Relaxed structures from a DFT study of Cl on O's site in Ga2O3 (R-3c)

They can include metastable forms, forms that only their symmetry keeps from distorting, and reference structures, such as a clean host or a free molecule. Many lattices were held, and may come from another functional.

A supercell with the defect (1 Cl, 32 Ga and 47 O atoms, charge +1), relaxed in r2SCAN:
80
Lattice="-4.9964 -8.6539 0 -9.9927 0 0 -4.9964 -2.8846 -8.9768" pbc="T T T"
Ga -14.95 -8.616 -8.695
Ga -9.997 -8.633 -8.686
Ga -12.488 -4.303 -8.667
Ga -7.528 -4.325 -8.718
O -14.006 -10.07 -7.859
O -8.996 -10.069 -7.887
O -11.73 -8.777 -7.853
O -16.715 -8.648 -7.939
O -9.24 -7.056 -7.862
O -6.5 -5.709 -7.857
O -9.243 -4.448 -7.855
O -11.694 -2.693 -7.903
O -6.807 -2.741 -7.889
O -14.221 -7.047 -7.839
O -11.517 -5.745 -7.834
O -14.241 -4.414 -7.849
Ga -5.106 -2.832 -7.164
Ga -12.483 -7.207 -7.024
Ga -7.496 -7.1 -7.037
Ga -9.968 -2.878 -7.038
Ga -17.307 -9.84 -6.62
Ga -12.508 -10.081 -6.431
Ga -9.992 -5.781 -6.442
Ga -14.968 -5.742 -6.413
O -10.749 -10.253 -5.632
O -15.703 -10.198 -5.649
O -13.249 -8.531 -5.602
O -8.237 -8.491 -5.643
O -15.964 -7.195 -5.615
O -10.968 -7.229 -5.604
O -13.232 -5.936 -5.579
O -8.251 -5.896 -5.619
O -10.708 -4.23 -5.572
O -5.755 -4.174 -5.589
Cl -13.31 -2.884 -5.61
O -8.475 -2.885 -5.609
Ga -9.971 -8.682 -4.807
Ga -14.989 -8.643 -4.778
Ga -7.513 -4.343 -4.789
Ga -12.312 -4.583 -4.601
Ga -12.492 -7.322 -4.184
Ga -7.486 -7.215 -4.197
Ga -9.969 -2.891 -4.183
Ga -5.106 -2.936 -4.058
O -11.496 -8.714 -3.365
O -6.521 -8.678 -3.388
O -14.235 -7.363 -3.357
O -9.223 -7.373 -3.381
O -6.736 -5.642 -3.367
O -9.01 -4.352 -3.362
O -4.25 -1.352 -3.37
O -9.245 -1.317 -3.365
O -11.721 -5.771 -3.279
O -4 -4.354 -3.336
O -11.692 -3.072 -3.317
O -6.806 -3.025 -3.331
Ga -2.496 -1.466 -2.553
Ga -9.954 -5.806 -2.526
Ga -5.001 -5.789 -2.534
Ga -7.528 -1.444 -2.503
Ga -15.015 -8.661 -1.96
Ga -9.993 -8.673 -1.956
Ga -12.485 -4.32 -1.861
Ga -7.505 -4.327 -1.934
O -13.266 -8.792 -1.13
O -8.256 -8.791 -1.144
O -10.729 -7.09 -1.128
O -5.763 -7.088 -1.126
O -13.482 -5.77 -1.121
O -8.473 -5.77 -1.121
O -10.727 -4.452 -1.117
O -5.761 -4.454 -1.118
O -8.258 -2.752 -1.101
O -3.274 -2.751 -1.114
O -10.987 -1.44 -1.126
O -5.991 -1.445 -1.116
Ga -12.486 -7.221 -0.384
Ga -7.505 -7.213 -0.31
Ga -9.994 -2.867 -0.288
Ga -5.022 -2.879 -0.284

A supercell with the defect (1 Cl, 64 Ga and 95 O atoms, charge +1), relaxed in r2SCAN:
160
Lattice="9.9927 -5.7693 -4.4884 0 11.5386 -4.4884 9.9927 5.7693 4.4884" pbc="T T T"
O 10.741 4.237 -7.851
Ga 9.885 5.825 -7.169
Ga 12.686 7.457 -6.624
Ga 9.998 2.909 -6.42
Ga 7.465 7.229 -6.423
O 9.238 -1.569 -5.615
O 9.014 1.456 -5.607
O 11.746 2.732 -5.579
O 9.232 4.481 -5.587
O 6.504 5.769 -5.61
Cl 11.671 5.769 -5.61
O 4.233 7.085 -5.602
O 9.232 7.058 -5.634
O 14.286 7.111 -5.648
O 6.729 8.792 -5.603
O 11.746 8.806 -5.642
O 9.014 10.082 -5.613
Ga 9.979 0.004 -4.787
Ga 7.465 4.31 -4.798
Ga 9.998 8.629 -4.801
Ga 4.987 8.661 -4.783
Ga 15.009 8.663 -4.773
Ga 12.686 4.081 -4.598
Ga 9.987 -2.865 -4.215
Ga 7.498 1.444 -4.191
Ga 12.472 1.36 -4.195
Ga 4.989 5.773 -4.194
Ga 15.029 5.768 -4.182
Ga 2.505 10.125 -4.195
Ga 7.507 10.09 -4.195
Ga 12.498 10.085 -4.19
Ga 17.47 10.076 -4.217
Ga 9.885 5.713 -4.052
O 10.994 -4.299 -3.407
O 8.254 -3.02 -3.365
O 5.758 -1.311 -3.358
O 10.745 -1.301 -3.375
O 8.475 0 -3.366
O 13.499 0 -3.366
O 5.758 1.311 -3.374
O 10.746 1.301 -3.357
O 8.254 3.019 -3.367
O 5.973 4.322 -3.382
O 15.986 4.314 -3.353
O 3.252 5.651 -3.37
O 5.746 7.347 -3.364
O 10.741 7.302 -3.37
O 15.758 7.343 -3.369
O 0.763 7.366 -3.352
O 8.483 8.636 -3.377
O 13.469 8.624 -3.379
O 3.476 8.684 -3.353
O 18.476 8.671 -3.355
O 10.755 9.942 -3.38
O 5.766 9.965 -3.363
O 15.739 9.961 -3.369
O 3.308 11.726 -3.415
O 8.261 11.663 -3.365
O 13.244 11.657 -3.362
O 18.177 11.669 -3.396
O 10.978 12.97 -3.354
O 15.966 12.985 -3.351
O 13.267 2.895 -3.269
O 10.994 4.299 -3.325
O 8.184 5.638 -3.336
O 13.301 5.581 -3.317
Ga 4.993 2.886 -2.57
Ga 5.037 11.54 -2.551
Ga 7.498 -1.444 -2.541
Ga 12.472 -1.36 -2.537
Ga 9.987 2.864 -2.517
Ga 15.033 2.863 -2.493
Ga 2.506 7.223 -2.542
Ga 7.478 7.232 -2.515
Ga 12.497 7.183 -2.537
Ga 17.5 7.218 -2.537
Ga 10 11.522 -2.54
Ga 14.982 11.535 -2.538
Ga 5.007 0 -1.953
Ga 2.512 4.339 -1.968
Ga 17.495 4.335 -1.952
Ga 5.016 8.645 -1.96
Ga 9.995 8.648 -1.953
Ga 9.979 -0.004 -1.945
Ga 15.003 -0.008 -1.943
Ga 7.486 4.322 -1.94
Ga 12.49 4.317 -1.851
Ga 14.979 8.646 -1.949
Ga 7.513 12.984 -1.949
Ga 12.485 12.986 -1.935
O 4.248 1.588 -1.152
O 1.516 2.899 -1.156
O 4.259 4.216 -1.153
O 4.013 -1.432 -1.12
O 14.008 -1.448 -1.126
O 6.744 -0.132 -1.122
O 11.73 -0.121 -1.124
O 16.733 -0.133 -1.128
O 9.238 1.568 -1.117
O 14.252 1.554 -1.091
O 19.226 1.573 -1.122
O 6.521 2.876 -1.133
O 11.509 2.87 -1.088
O 16.514 2.893 -1.111
O 9.233 4.196 -1.122
O 14.24 4.181 -1.092
O 1.738 5.89 -1.12
O 6.741 5.902 -1.116
O 11.728 5.899 -1.112
O 16.737 5.901 -1.122
O 4.016 7.217 -1.118
O 9.015 7.207 -1.124
O 14.006 7.201 -1.124
O 6.749 8.522 -1.119
O 11.735 8.513 -1.135
O 16.722 8.516 -1.129
O 4.294 10.197 -1.085
O 9.243 10.223 -1.132
O 14.226 10.223 -1.13
O 6.527 11.539 -1.122
O 11.507 11.538 -1.122
O 9.243 12.854 -1.112
O 6.749 14.555 -1.125
O 11.735 14.563 -1.109
Ga 2.497 1.452 -0.394
Ga 7.502 1.434 -0.292
Ga 12.504 1.43 -0.276
Ga 17.479 1.447 -0.304
Ga 5.01 5.777 -0.301
Ga 9.985 5.765 -0.286
Ga 15 5.77 -0.292
Ga 7.512 10.094 -0.295
Ga 12.485 10.091 -0.308
Ga 9.996 14.429 -0.291
Ga 5.041 2.907 0.249
Ga 10.001 2.877 0.313
Ga 14.986 2.883 0.325
Ga 7.503 7.212 0.304
Ga 12.492 7.211 0.294
Ga 10 11.555 0.297
O 3.274 2.874 1.025
O 5.993 1.455 1.108
O 13.246 2.75 1.139
O 8.262 2.753 1.125
O 5.77 4.461 1.114
O 10.753 4.456 1.124
O 8.484 5.769 1.122
O 13.473 5.769 1.122
O 5.77 7.078 1.131
O 10.753 7.082 1.121
O 8.262 8.786 1.119
O 13.246 8.789 1.106
O 10.978 10.107 1.11
O 8.261 11.414 1.121
Ga 7.502 4.326 1.941
Ga 10.001 8.662 1.932
Ga 12.492 4.327 1.95
Ga 9.985 5.773 2.53
O 9.015 4.332 3.369
O 11.728 5.639 3.356

A supercell with the defect (1 Cl, 32 Ga and 47 O atoms, charge +1), relaxed in HSE06:
80
Lattice="-4.9859 -8.6358 0 -9.9717 0 0 -4.9859 -2.8786 -8.9693" pbc="T T T"
Ga -14.912 -8.598 -8.683
Ga -9.969 -8.614 -8.675
Ga -12.455 -4.294 -8.654
Ga -7.506 -4.315 -8.708
O -13.971 -10.049 -7.853
O -8.973 -10.047 -7.882
O -16.67 -8.63 -7.926
O -9.211 -7.042 -7.855
O -6.481 -5.696 -7.852
O -11.663 -2.69 -7.894
O -6.783 -2.737 -7.884
O -11.697 -8.756 -7.847
O -14.183 -7.034 -7.832
O -11.488 -5.734 -7.827
O -14.203 -4.401 -7.841
O -9.216 -4.436 -7.848
Ga -5.088 -2.823 -7.167
Ga -12.449 -7.192 -7.022
Ga -7.471 -7.081 -7.034
Ga -9.94 -2.872 -7.037
Ga -17.259 -9.815 -6.612
Ga -12.475 -10.06 -6.421
Ga -9.964 -5.77 -6.433
Ga -14.927 -5.728 -6.401
O -15.663 -10.174 -5.644
O -10.72 -10.23 -5.631
O -13.214 -8.517 -5.596
O -8.212 -8.476 -5.637
O -15.92 -7.179 -5.61
O -10.934 -7.217 -5.599
O -13.196 -5.923 -5.575
O -8.227 -5.882 -5.616
O -10.679 -4.225 -5.567
O -5.736 -4.169 -5.58
Cl -13.276 -2.879 -5.605
O -8.448 -2.88 -5.605
Ga -9.941 -8.668 -4.81
Ga -14.95 -8.625 -4.778
Ga -7.489 -4.335 -4.791
Ga -12.274 -4.58 -4.6
Ga -12.457 -7.313 -4.177
Ga -7.463 -7.202 -4.189
Ga -9.94 -2.886 -4.175
Ga -5.088 -2.935 -4.045
O -11.468 -8.698 -3.36
O -6.502 -8.661 -3.385
O -9.195 -7.357 -3.378
O -14.195 -7.348 -3.355
O -6.713 -5.634 -3.363
O -8.986 -4.345 -3.359
O -4.233 -1.354 -3.369
O -9.217 -1.319 -3.362
O -11.687 -5.761 -3.283
O -3.987 -4.347 -3.331
O -11.661 -3.065 -3.317
O -6.782 -3.018 -3.326
Ga -2.484 -1.464 -2.557
Ga -9.927 -5.796 -2.528
Ga -4.983 -5.78 -2.536
Ga -7.506 -1.443 -2.503
Ga -9.966 -8.656 -1.951
Ga -14.977 -8.644 -1.955
Ga -12.453 -4.31 -1.854
Ga -7.482 -4.319 -1.928
O -13.232 -8.773 -1.129
O -8.234 -8.771 -1.143
O -10.703 -7.079 -1.128
O -5.744 -7.076 -1.127
O -13.441 -5.758 -1.12
O -8.448 -5.758 -1.12
O -10.702 -4.441 -1.114
O -5.742 -4.444 -1.116
O -8.235 -2.75 -1.099
O -3.262 -2.747 -1.113
O -10.955 -1.438 -1.127
O -5.969 -1.443 -1.114
Ga -12.454 -7.208 -0.389
Ga -7.482 -7.198 -0.314
Ga -9.966 -2.861 -0.291
Ga -5.005 -2.873 -0.287

A supercell with the defect (1 Cl, 32 Ga and 47 O atoms, charge +1), relaxed in PBEsol:
80
Lattice="-5.0039 -8.667 0 -10.0078 0 0 -5.0039 -2.889 -8.9679" pbc="T T T"
Ga -14.966 -8.63 -8.677
Ga -10.004 -8.647 -8.669
Ga -7.533 -4.332 -8.702
Ga -12.5 -4.309 -8.648
O -14.017 -10.086 -7.852
O -9 -10.086 -7.88
O -16.736 -8.663 -7.934
O -9.248 -7.065 -7.854
O -11.706 -2.696 -7.894
O -6.812 -2.743 -7.88
O -11.741 -8.793 -7.845
O -14.237 -7.056 -7.831
O -11.525 -5.755 -7.826
O -6.5 -5.717 -7.85
O -9.25 -4.456 -7.846
O -14.255 -4.422 -7.84
Ga -5.106 -2.837 -7.167
Ga -12.494 -7.219 -7.025
Ga -7.499 -7.109 -7.038
Ga -9.976 -2.882 -7.04
Ga -17.324 -9.853 -6.608
Ga -12.519 -10.097 -6.415
Ga -10 -5.791 -6.427
Ga -14.982 -5.75 -6.397
O -10.756 -10.274 -5.626
O -15.718 -10.217 -5.643
O -13.261 -8.544 -5.597
O -8.241 -8.503 -5.637
O -15.983 -7.206 -5.609
O -10.979 -7.241 -5.597
O -13.243 -5.95 -5.574
O -8.255 -5.908 -5.613
O -10.717 -4.236 -5.567
O -5.755 -4.179 -5.584
Cl -13.329 -2.889 -5.604
O -8.483 -2.89 -5.604
Ga -15.004 -8.657 -4.782
Ga -9.978 -8.698 -4.812
Ga -7.516 -4.35 -4.795
Ga -12.322 -4.594 -4.602
Ga -12.503 -7.337 -4.172
Ga -7.49 -7.227 -4.184
Ga -9.976 -2.896 -4.17
Ga -5.106 -2.942 -4.043
O -11.504 -8.729 -3.361
O -6.522 -8.692 -3.385
O -14.249 -7.377 -3.353
O -9.23 -7.386 -3.378
O -6.74 -5.649 -3.363
O -9.014 -4.36 -3.36
O -4.25 -1.352 -3.367
O -9.253 -1.318 -3.362
O -11.735 -5.779 -3.273
O -3.996 -4.361 -3.333
O -11.704 -3.078 -3.315
O -6.81 -3.032 -3.328
Ga -2.492 -1.47 -2.561
Ga -9.962 -5.816 -2.532
Ga -5.001 -5.799 -2.54
Ga -7.533 -1.448 -2.507
Ga -15.031 -8.674 -1.95
Ga -10.001 -8.687 -1.946
Ga -7.508 -4.335 -1.924
Ga -12.496 -4.327 -1.849
O -13.278 -8.809 -1.128
O -8.259 -8.806 -1.143
O -10.738 -7.101 -1.126
O -5.764 -7.098 -1.125
O -13.496 -5.779 -1.119
O -8.481 -5.779 -1.12
O -10.735 -4.461 -1.116
O -5.76 -4.464 -1.118
O -8.262 -2.757 -1.099
O -3.272 -2.755 -1.114
O -10.998 -1.444 -1.125
O -5.994 -1.447 -1.113
Ga -12.498 -7.233 -0.393
Ga -7.509 -7.224 -0.318
Ga -10.001 -2.871 -0.296
Ga -5.023 -2.884 -0.291
